Calculated properties

r2SCAN gives Ti₂Ga in No. 63 an average volume per atom of 16.1 Å³/atom. In experiments on Ti2Ga (P63/mmc), the volume is 16.15 Å³/atom (diffraction). PET-MAD-S 1.6 (machine-learned potential) predicts that Pb₂CdSnTe₄ in No. 139 has an average volume per atom of 32.7 Å³/atom. PBEsol+DMFT predicts that Co₂B in No. 140 (-0.5% uniaxial strain along [110]) has a calculated band gap of 0.00 eV. In experiments on unstrained Co2B (I4/mcm), the band gap is 0 eV (a metal, no gap). r2SCAN predicts that Mg₅Pt₆Al in No. 71 has a bulk modulus B of 148 GPa. MACE-MPA-0 (machine-learned potential) gives ordered Hg₀.₂Zn₀.₈Se₀.₂Te₀.₈ in No. 8 a minimum optical phonon frequency ω_min at the Γ point (imaginary modes negative) of 28.83 cm^-1. PBEsol predicts that Ba₂Rh₂Zn in No. 15 has a formation energy of -0.24 eV per atom. MACE-MPA-0+D3(BJ) (machine-learned potential) gives LiSbS₂ in No. 62 a minimum optical phonon frequency ω_min at the Γ point (imaginary modes negative) of 14.01 cm^-1. B1WC gives GaBN₂ in No. 115 a calculated band gap of 4.32 eV. LDA gives Au3AgSn4 in R3 an average volume per atom of 20.9 Å³/atom. HSE06 predicts that RbCuC2 in P4/mmm has a calculated smallest valence-to-conduction band gap at the same k-point of 3.309 eV, a Hill shear modulus of 13.79 GPa, a Hill Young's modulus EH of 35.82 GPa, an elastic tensor component C11 of 28.60 GPa, an elastic tensor component C12 of 13.94 GPa and an elastic tensor component C13 of 0.01 GPa. PET-OMat-S (machine-learned potential) gives HfNiSi₃ in No. 65 a minimum optical phonon frequency ω_min at the Γ point (imaginary modes negative) of -41.52 cm^-1. B1WC predicts that SrFeBi₂O₆ in No. 146 (+2% uniaxial strain along [0001]) (remark: doubtful: the step to a band edge, which was taken from another method's bands, may not hold here) has a calculated band gap of 0.54 eV. PBEsol predicts that Co₅Al in No. 189 (-2% biaxial strain in the (0001) plane) has an average volume per atom of 10.4 Å³/atom. PBEsol predicts that Cd5ZnSSe5 in P3m1 has a formation energy of -0.56 eV per atom. rVV10 predicts that Ni₇LiCu₄ in No. 25 has a density of electronic states g(E) within roughly 0.4 eV on either side of the Fermi level of 1.130 states/eV per atom, a near-EF spin polarization of -31.88 % and a largest local magnetic moment (spin contribution) of 0.404 μB. r2SCAN gives WCo₄NiSi₉ in No. 160 (-3.6% uniaxial strain along [1-100], other dimensions held) an avg. NN distance rNN of 2.254 Å, a minimum first-shell distance around Ni of 2.284 Å and a first-shell Ni bond distance (max.) of 2.462 Å. SevenNet-l3i5 (machine-learned potential) gives CaYSe₂ in No. 123 an elastic Debye temperature θD of 265.9 K. rVV10 predicts that Sn₄H₈N₂S₂ in No. 15 has an average volume per atom of 16.4 Å³/atom. TASK predicts that β-Cr2N in P-31m (at 16 GPa) has a density of electronic states g(E) within roughly 0.2 eV on either side of the Fermi level of 0.958 states/eV per atom. LDA predicts that open-framework Si (Si24) has an electron band mass of 0.27 m₀. In the lab, Si (phase not stated) shows an electron mass of 0.19 m_e (lowest value of the anisotropic mass). mBEEF gives ZrRu₅Si₄ in No. 123 a density of electronic states g(E) within roughly 0.2 eV on either side of the Fermi level of 0.354 states/eV per atom. LDA gives MgCdS2 in P3m1 a formation energy of -1.13 eV per atom. OFR2 predicts that V2Os in P-3m1 has an average volume per atom of 13.3 Å³/atom. PET-OMAD-S (machine-learned potential) gives Pb₃Hg₂S₂Te₃ in No. 8 a minimum optical phonon frequency ω_min at the Γ point (imaginary modes negative) of -39.63 cm^-1.